[HSE06] calcite CCaO3 [R-3c]: ε_inf = 2.52, frequency of the lowest Γ-point optical mode = 114 cm-1, highest optical phonon frequency for q → 0 including the nonanalytic term = 1604 cm-1 [measured: electronic permittivity = 2.17 (along c, infrared reflectance)]